DFT results

DFT (r2SCAN) predicts that HfTiNbN3 (I4mm) (at 3 GPa) has a cell parameter a of 3.099 Å, a cell parameter along the c axis of 13.31 Å, a crystallographic density Dx of 9.386 g/cm³, a ⟨dNN⟩ of 2.134 Å, a shortest Ti–neighbor distance in the first coordination shell of 2.121 Å and a d_max from Ti to its first coordination shell of 2.337 Å.
DFT (PBEsol) gives Ag1 B1 Te2 (Cc) (under an applied pressure of 4 GPa) a cell parameter a of 4.377 Å, a cell length b of 14.16 Å, a cell parameter along the c axis of 5.970 Å, a crystallographic density Dx of 7.095 g/cm³, a ⟨dNN⟩ of 2.206 Å and an average first-shell bond length around the Te site of 2.174 Å.
r2SCAN+D3(BJ) predicts that Ag1 C1 N1 O1 (P2₁/m) (-3% uniaxial strain parallel to [100]) has a cell parameter a of 3.194 Å, a cell length b of 6.212 Å, a cell parameter along the c axis of 5.637 Å, a crystallographic density Dx of 4.454 g/cm³, a ⟨dNN⟩ of 1.422 Å and a shortest Ag–neighbor distance in the first coordination shell of 2.115 Å. In experiments on Ag1 C1 N1 O1 (P21/m), a = 5.474, b = 6.378, c = 3.417 Å (neutron powder diffraction, on the paper's own axes). In experiments on unstrained Ag1 C1 N1 O1 (cyanate, P21/m), the density is 4.09 g/cm³.
DFT (PBEsol) predicts that Al1 As2 Ga3 N2 (Cm) has a cell parameter a of 13.50 Å, a cell length b of 3.537 Å, a cell parameter along the c axis of 6.146 Å, a crystallographic density Dx of 5.261 g/cm³, a ⟨dNN⟩ of 2.081 Å and a β (conventional cell) of 117.0 degrees.
DFT (r2SCAN) gives Ac1 Hg1 I1 O6 (P312) (+3% (0001) biaxial strain) a cell parameter a of 5.813 Å, a cell parameter along the c axis of 4.940 Å, a crystallographic density Dx of 7.470 g/cm³, a ⟨dNN⟩ of 2.029 Å, a shortest Hg–neighbor distance in the first coordination shell of 2.395 Å and a d_max from Hg to its first coordination shell of 2.395 Å.
hybrid DFT (HSE06) predicts that MgCN2 (R-3m) has a cell parameter a of 3.270 Å, a cell parameter along the c axis of 14.10 Å, a crystallographic density Dx of 2.454 g/cm³, a ⟨dNN⟩ of 1.466 Å and an average distance between Mg and its 6 nearest neighbours of 2.200 Å. Experiment gives MgCN2 (R-3m) a = 3.273, c = 14.128 Å (powder X-ray diffraction).
DFT (r2SCAN) predicts that Ge1 Hf2 O8 Sn1 (Cmmm) has a cell parameter a of 6.636 Å, a cell length b of 6.700 Å, a cell parameter along the c axis of 6.247 Å, a crystallographic density Dx of 8.086 g/cm³ and a ⟨dNN⟩ of 1.974 Å.
DFT (r2SCAN) gives the V-Ni compound V₂Ni (C2/m) a cell parameter a of 3.832 Å, a cell length b of 3.243 Å, a cell parameter along the c axis of 6.165 Å, a crystallographic density Dx of 7.327 g/cm³, a ⟨dNN⟩ of 2.491 Å and an average distance between Ni and its 12 nearest neighbours of 2.564 Å.
DFT (r2SCAN) predicts that Ge2 Si1 Sn1 (P3m1) (under an applied pressure of 3 GPa) has a cell parameter a of 4.049 Å, a cell parameter along the c axis of 6.735 Å, a crystallographic density Dx of 5.072 g/cm³, a ⟨dNN⟩ of 2.465 Å, a shortest Ge–neighbor distance in the first coordination shell of 2.434 Å and a d_max from Ge to its first coordination shell of 2.543 Å.
r2SCAN+D3(BJ) predicts that platinum telluride (PtTe₂) (P3̄m1) has a cell parameter a of 4.038 Å, a cell parameter along the c axis of 5.285 Å, a crystallographic density Dx of 10.02 g/cm³, a ⟨dNN⟩ of 2.700 Å and an average distance between Te and its 3 nearest neighbours of 2.700 Å. When it is measured, a = 4.01, c = 5.201 Å (CdI2 type) and the density is 9.8 g/cm³ (CdI2 type, single crystal, slightly Pt-deficient, trace S, hydrostatic weighing).
DFT (r2SCAN) predicts that B19 TiAu (Pmma) (-3% (100) biaxial strain) has a cell parameter a of 4.702 Å, a cell length b of 2.873 Å, a cell parameter along the c axis of 4.793 Å, a crystallographic density Dx of 12.56 g/cm³, a ⟨dNN⟩ of 2.778 Å and a shortest Ti–neighbor distance in the first coordination shell of 2.778 Å. When TiAu (Pmma) is measured, a = 4.6, b = 2.93, c = 4.85 Å (powder, X-ray diffraction, on the paper's own axes).
DFT (r2SCAN) predicts that the Zr-Ti-Zn compound ZrTiZn₄ (Pmmm) has a cell parameter a of 3.035 Å, a cell length b of 4.265 Å, a cell parameter along the c axis of 7.409 Å, a crystallographic density Dx of 6.937 g/cm³ and a ⟨dNN⟩ of 2.575 Å.
hybrid DFT (HSE06) gives chalcopyrite ZnSnN₂ (+0.5% (001) biaxial strain) a cell parameter a of 4.773 Å, a cell parameter along the c axis of 9.502 Å, a crystallographic density Dx of 6.509 g/cm³, a ⟨dNN⟩ of 2.062 Å, a shortest N–neighbor distance in the first coordination shell of 2.061 Å and a d_max from N to its first coordination shell of 2.066 Å.
DFT (r2SCAN) gives strontium oxide (SrO₂) (Immm) a cell parameter a of 4.234 Å, a cell length b of 4.402 Å, a cell parameter along the c axis of 4.895 Å, a crystallographic density Dx of 4.354 g/cm³, a ⟨dNN⟩ of 1.851 Å and an average distance between Sr and its 8 nearest neighbours of 2.563 Å. In experiments on SrO2 (I4/mmm), the density is 4.78 g/cm³.
hybrid DFT (HSE06) predicts that Ba3 Ge1 O1 S4 (R3m) has a cell parameter a of 9.302 Å, a cell parameter along the c axis of 10.38 Å, a crystallographic density Dx of 4.029 g/cm³ and a ⟨dNN⟩ of 2.399 Å. As measured, Ba3 Ge1 O1 S4 (orthorhombic) has a density of 4.438 g/cm³ (calculated from X-ray cell).
hybrid DFT (HSE06) predicts that NiWO4 (P2/c) (+2% biaxial strain in the (001) plane) (remark: not the ground state) has a cell parameter a of 4.707 Å, a cell length b of 5.785 Å, a cell parameter along the c axis of 4.834 Å, a crystallographic density Dx of 7.733 g/cm³, a ⟨dNN⟩ of 1.868 Å and a shortest W–neighbor distance in the first coordination shell of 1.793 Å. Measurements on NiWO4 (P2/c) find a = 4.6, b = 5.666, c = 4.912 Å (powder X-ray diffraction, on the paper's own axes).